{"compound": "Al3As2Sb", "space_group": "P3m1, no. 156", "method": "PBE", "single-crystal elastic constant C13 [GPa]": 29.98, "single-crystal elastic constant C33 [GPa]": 122.0, "single-crystal elastic constant C44 [GPa]": 30.89, "Hill-averaged Poisson ratio": 0.254, "hardness (Vickers, empirical estimate) [GPa]": 5.295, "polycrystalline longitudinal elastic wave velocity vl [km/s]": 5.290}
{"compound": "w-BN", "space_group": "P63mc", "method": "rev-vdW-DF2", "mass per unit volume [g/cm^3]": 3.470, "mean nearest-neighbour (NN) spacing [Å]": 1.565, "lattice constant a [Å]": 2.550, "unit cell dimension c [Å]": 4.219, "minimum distance from B to any other atom [Å]": 1.565, "experimental value": "density 3.48 g/cm³ (wurtzite, 300 K), a = 2.55, c = 4.213 Å (wurtzite)"}
{"compound": "marcasite-type OsP2", "space_group": "Pnnm, no. 58", "system": "under uniaxial strain of +2% in the [100] direction, other dimensions fixed", "method": "PBEsol", "remark": "doubtful", "static εr": 31.0}
{"compound": "LuRhCo", "space_group": "Imma, no. 74", "method": "PET-OMat-S (machine-learned potential)", "V/N [Å³ per atom]": 16.0}
{"compound": "ordered HgGaS0.25Se1.75", "space_group": "P3m1, no. 156", "system": "fixed In4Ga4SSe7 cell", "method": "LDA", "electronic density of states near the Fermi level (within about 0.4 eV) [states/eV per atom]": 0.432}
{"compound": "FeCl2", "space_group": "R-3m", "method": "rev-vdW-DF2", "mass per unit volume [g/cm^3]": 3.436, "mean nearest-neighbour (NN) spacing [Å]": 2.451, "lattice constant a [Å]": 3.475, "unit cell dimension c [Å]": 17.57, "average of the 4 shortest interatomic distances from the Fe site [Å]": 2.451, "experimental value": "density 3.212 g/cm³ (lawrencite, X-ray), a = 3.579 Å (CdCl2 type)"}
{"compound": "Mo3ReS8", "space_group": "P-6m2, no. 187", "system": "3 GPa", "method": "PBE+D3(BJ)", "electronic density of states near the Fermi level (within about 0.4 eV) [states/eV per atom]": 0.247}
{"compound": "PtPdGeSi", "space_group": "P21", "method": "PET-OMat-S (machine-learned potential)", "V/N [Å³ per atom]": 16.5}
{"compound": "ordered Ge0.5Sn0.5Cl2", "space_group": "C2/m, no. 12", "method": "HSE06", "calculated direct band gap [eV]": 3.479}
{"compound": "MoSSe", "space_group": "P-6m2, no. 187", "system": "-0.8% equibiaxial strain in (0001)", "method": "PBE+D3(BJ)", "ΔE vs. the undeformed cell [meV/atom]": 2.053, "direction-averaged in-plane stress σip (positive for tension) [GPa]": -2.076}
{"compound": "Ta4RuN5", "space_group": "P-6m2, no. 187", "method": "PET-OMat-S (machine-learned potential)", "lowest optical phonon frequency at Γ (imaginary shown as negative) [1/cm]": -166.5}
{"compound": "W3MoS8", "space_group": "Imm2", "system": "+2% biaxial strain in the (010) plane", "method": "LDA", "calculated bandgap energy [eV]": 0.66, "experimental value": "Mo0.25W0.75S2 (alloy, P63/mmc): band gap 2.27 eV (1 layer, 300 K, scanning tunnelling spectroscopy)"}
{"compound": "TiSi2O6", "space_group": "C222, no. 21", "system": "uniaxial [010] strain of -0.8%", "method": "PBE", "lowest optical phonon frequency at Γ (imaginary shown as negative) [1/cm]": -50.92, "relative permittivity εr (electronic contribution, averaged over directions)": 2.757}
{"compound": "Hf2CN", "space_group": "R-3m, no. 166", "system": "uniaxial [0001] strain of -0.75%", "method": "revPBE", "electronic density of states near the Fermi level (within about 0.2 eV) [states/eV per atom]": 0.225}
{"compound": "beta-TeO3", "system": "-4.5% equibiaxial strain in (0001)", "method": "SevenNet-0 (machine-learned potential)", "V/N [Å³ per atom]": 11.4, "experimental value": "unstrained TeO3 (R-3c): volume 11.27 Å³/atom (diffraction)"}
{"compound": "LiInOTe", "space_group": "Pmm2, no. 25", "system": "-2.25% equibiaxial strain in (001)", "method": "PBE", "lattice constant a [Å]": 3.673, "cell length b [Å]": 4.045, "unit cell dimension c [Å]": 5.900, "mass per unit volume [g/cm^3]": 5.026, "mean nearest-neighbour (NN) spacing [Å]": 2.306, "strain component in the direction normal to (001) [%]": 4.016}
{"compound": "Ag5Ge2", "space_group": "R-3m", "system": "-1% biaxial strain in the (10-10) plane", "method": "PBEsol", "electronic density of states near the Fermi level (within about 0.2 eV) [states/eV per atom]": 0.315, "ΔE vs. the undeformed cell [meV/atom]": 0.683, "direction-averaged in-plane stress σip (positive for tension) [GPa]": -0.583}
{"compound": "RuSe2", "space_group": "P-3m1", "method": "LDA", "electronic density of states near the Fermi level (within about 0.2 eV) [states/eV per atom]": 1.231, "average vF [10⁵ m/s]": 2.909, "Hill-averaged shear modulus GH [GPa]": 18.94, "modulus of elasticity (Hill average) [GPa]": 52.66, "Hill-averaged Poisson ratio": 0.390}
{"compound": "Mo3CrN4", "space_group": "P-6m2, no. 187", "system": "-0.8% equibiaxial strain in (0001)", "method": "PBEsol", "lattice constant a [Å]": 2.767, "unit cell dimension c [Å]": 11.12, "mass per unit volume [g/cm^3]": 8.914, "mean nearest-neighbour (NN) spacing [Å]": 2.090, "shortest N–neighbor distance in the first coordination shell [Å]": 2.026, "distance from nitrogen to the furthest atom in its first coordination sphere [Å]": 2.186}
{"compound": "ordered Si0.5Ge0.5", "space_group": "Cm, no. 8", "method": "LDA", "calculated bandgap energy [eV]": 0.19, "experimental value": "Si0.5Ge0.5 (alloy, amorphous): optical gap 1.43 eV (film, hydrogenated a-Si,Ge:H, about 50 at.% Ge, magnetron sputtered, Tauc plot)"}
{"compound": "SbF3", "space_group": "Pm-3m", "method": "r²SCAN", "V/N [Å³ per atom]": 21.0, "experimental value": "SbF3 (Ama2): volume 16.76 Å³/atom (diffraction)"}
{"compound": "ordered Ge0.9Si0.1", "space_group": "I-4m2, no. 119", "method": "GFN1-xTB (tight binding)", "remark": "without LO-TO splitting", "highest optical phonon frequency at Γ [1/cm]": 311}
{"compound": "TiRu2Ir", "space_group": "P4/mmm, no. 123", "method": "PBEsol", "mass per unit volume [g/cm^3]": 13.03, "mean nearest-neighbour (NN) spacing [Å]": 2.685, "lattice constant a [Å]": 2.721, "unit cell dimension c [Å]": 7.617, "average of the 8 shortest interatomic distances from the Ir site [Å]": 2.673}
{"compound": "Sn2Si4C5Ge", "space_group": "P3m1, no. 156", "system": "(0001) biaxial strain, ε∥ = +2%, ε⊥ = 0", "method": "rev-vdW-DF2", "electronic density of states near the Fermi level (within about 0.4 eV) [states/eV per atom]": 0.174, "ΔE vs. the undeformed cell [meV/atom]": 12.43, "direction-averaged in-plane stress σip (positive for tension) [GPa]": 6.840}